At the PET-OMat-S+D3(BJ) (machine-learned potential) level, GaAlO₃ in R3m, #160 shows a V/N of 10.5 Å³ per atom.
According to LDA, B1 CaTe (0.5 GPa) has a V/N of 29.9 Å³ per atom. As measured, CaTe (Fm-3m) at ambient pressure has a volume of 31.93 Å³/atom (diffraction).
According to PBEsol, rock salt BaS (1 GPa) has a V/N of 31.1 Å³ per atom. In experiments on BaS (Fm-3m) at ambient pressure, the volume is 32.58 Å³/atom (diffraction).
According to LDA, VAlB in Cmcm has a V/N of 10.5 Å³ per atom.
At the PBEsol level, AgTiS2 in P-3m1 shows a V/N of 16.7 Å³ per atom.
At the vdW-DF-cx level, Nb shows a V/N of 17.7 Å³ per atom. When it is measured, the volume is 18.07 Å³/atom (diffraction).
At the SevenNet-0 (machine-learned potential) level, gamma-TiCu in P4/nmm (-1.2% biaxial strain in the (110) plane) shows a V/N of 14.2 Å³ per atom. In experiments on unstrained TiCu (P4/nmm), the volume is 14.22 Å³/atom (diffraction).
According to PBEsol, anti-NiAs-type NbN has a V/N of 10.4 Å³ per atom. When it is measured, the volume is 10.55 Å³/atom (diffraction).